AgCoAl (I4mm); RPBE (remark: doubtful: it includes the strain energy of another functional's geometry); energy of formation: 0.0 eV/atom
(001) IrCoGe2 surface (#4), t_film = 4.8 Å; MACE-MPA-0 (machine-learned potential); surface energy: 1.1 J/m2
TiSiC2 (P3m1); MACE-MPA-0+D3(BJ) (machine-learned potential); volume: 11 Å³/atom
Ca8BiSb3O2 (#38); r²SCAN; hole mass (harmonic mean over directions): 0.282 m_e; energy of mixing from Ca4Sb2O and Ca4Bi2O in the I4/mmm structure: 0.373 meV/atom
V6Bi3Sb (#160); LDA; density of states within about 0.4 eV of the Fermi level: 0.953 states/eV per atom; energy of mixing from V3Sb2 and V3Bi2 in the R-3m structure: 13.82 meV/atom
rock-salt LiCl (Fm-3m); PET-OMAD-S (machine-learned potential); volume: 16 Å³/atom; vs measured: volume 17.00 Å³/atom (diffraction)
ordered W0.75Mo0.25O3 (#75); PBEsol; lattice constant a: 5.239 Å; lattice constant c: 7.882 Å
tantalum(IV) sulfide, In-on-Ta substitution (In_Ta) in a sheet, 25% In substitution; LDA; density of states within about 0.4 eV of the Fermi level: 0.351 states/eV per atom
Sn3SiGe2 (#44); PET-OMAD-S (machine-learned potential); longitudinal speed of sound in a polycrystal: 3.917 km/s; transverse speed of sound in a polycrystal: 2.022 km/s; elastic Debye temperature: 222.3 K
RbNiCl3 (P63/mmc); PBE; volume: 26 Å³/atom; vs measured: volume 24.74 Å³/atom (diffraction)
HfNbAl6 (#12); PET-MAD-S 1.6 (machine-learned potential); energy of formation: -0.4 eV/atom
(101) theta-Al2Cu surface, t_film = 9.4 Å; PBEsol; density of states within about 0.2 eV of the Fermi level: 0.389 states/eV per atom
Cs2Pd2PtSe4 (#69); MS2 (remark: doubtful: it includes the strain energy of another functional's geometry); energy of mixing from Cs2Pd3Se4 and Cs2Pt3Se4 in the Fmmm structure: -2.758 meV/atom
ordered SnTe0.5Se0.5 (#123); PBEsol; calculated band gap: 0.0 eV
YScInN3 (Imm2), Ga substituting for In, 1 in 5; PBE; calculated widest gap near the Fermi level: 1.169 eV; calculated gap between filled and empty levels: 1.169 eV
Cu2WP2Cl2 (#42); PBE+D3(BJ); shear modulus (Hill average): 18.15 GPa; Young's modulus (Hill average): 44.33 GPa; Poisson's ratio (Hill average): 0.221